| Compound | Space group | Case | experiment | Theory | Remark | Result |
|---|---|---|---|---|---|---|
| Hf4ZnGeC2 | P-6m2 | - | - | r²SCAN | - | formation energy -0.8 eV/atom |
| Zr3TaC | Pm-3m | in the Ti3TaC lattice | - | r²SCAN | - | lowest Γ-point phonon frequency excluding acoustic modes (imaginary reported as negative) 178.2 1/cm |
| In4P2AsSb | P3m1 | - | - | PET-OMat-S (machine-learned potential) | - | volume per atom 30 Å³/atom |
| stannite-type Cu2CdSnTe4 | - | - | - | PBEsol | - | formation energy -0.2 eV/atom |
| Na2MnSnS4 | I-4 | on the lattice of Na2MnSnSe4 | unstrained NaSn0.5Mn0.5S2 (alloy, trigonal, R-3m): band gap = 0.7 eV | HSE12 | - | computed Eg 3.0 eV |
| CoNi3Te4O4 | I4mm | - | - | r²SCAN | - | net spin moment 0.2 μB per atom |
| Y2RuPdZn | Imm2 | - | - | HSEsol | - | D(E) averaged from about 0.2 eV below to about 0.2 eV above EF 0.425 states/eV per atom |
| ScIn2N3 | P3m1 | biaxially strained by +2% in the (0001) plane, cell otherwise fixed | - | r²SCAN | - | strain energy 11.96 meV atom⁻¹; mean in-plane normal stress in the tension-positive convention 6.328 GPa |
| NbNiRhAl3 | I4/mmm | - | - | LDA | - | volume per atom 14 Å³/atom |
| Pd4Ni | I4/mmm | ε_[110] = +1%, uniaxial | - | MEAM (force field) | without LO-TO splitting | maximum zone-center phonon frequency (no LO-TO splitting) 227 1/cm |
| ZrW2Si2 | P4/mbm | - | - | PET-OMAD-S (machine-learned potential) | - | elastic constant C11 289.7 GPa; elastic constant C12 146.6 GPa; elastic constant C13 134.0 GPa; elastic constant C33 320.3 GPa; elastic constant C44 94.52 GPa |
| In2Al4P5As | P3m1 | - | - | PBEsol | - | volume per atom 22 Å³/atom |
| BaSrCu3O5 | Amm2 | - | - | WC | - | D(E) averaged from about 0.4 eV below to about 0.4 eV above EF 0.279 states/eV per atom |
| Ti4N | Pm-3m | - | - | LDA | - | D(E) averaged from about 0.4 eV below to about 0.4 eV above EF 1.019 states/eV per atom |
| half-Heusler ZrRhSb | - | - | - | PBEsol | - | computed Eg 1.2 eV |
| CoNiGaHg | Pmmm | - | - | PBEsol | doubtful: two programs disagree under PBEsol | energy of mixing ΔE_mix (reference states: CoNiGa2 and CoNiHg2, both in space group P4/mmm) 62.31 meV atom⁻¹ |
| Li2GeSe2Te | Imm2 | - | - | PBEsol | - | average electron effective mass 0.30 m_e |
| Hg5Se4Te | R3m | ε_[0001] = +1.2%, uniaxial | - | SevenNet-0 (machine-learned potential) | - | lowest Γ-point phonon frequency excluding acoustic modes (imaginary reported as negative) 14.14 1/cm |
| V5Cu | Cmmm | - | - | PBEsol | - | elastic-constant Debye temperature TD 408.5 K |
| Sr2In | I4/mmm | - | - | rev-vdW-DF2 | - | volume per atom 39 Å³/atom |
| GeTe2 | Fdd2 | - | GeTe2 (cubic): optical gap = 0.7 eV (film, annealed at 200 °C, crystallised, some Te-Te bonds, Tauc plot) | r2SCAN+SOC | - | computed Eg 0.8 eV |
| B1 YN | - | - | volume = 14.65 Å³/atom (diffraction) | r²SCAN | - | volume per atom 15 Å³/atom |
| TiNbC | I41md | - | - | SevenNet-l3i5 (machine-learned potential) | - | incompressibility 131 GPa |
| YIn2GaN4 | P-42m | - | - | PET-OMat-S (machine-learned potential) | - | Voigt–Reuss–Hill shear modulus 48.20 GPa; VRH Young's modulus 127.7 GPa; elastic constant C11 168.2 GPa; elastic constant C12 102.1 GPa; elastic constant C13 99.09 GPa; elastic constant C33 158.2 GPa |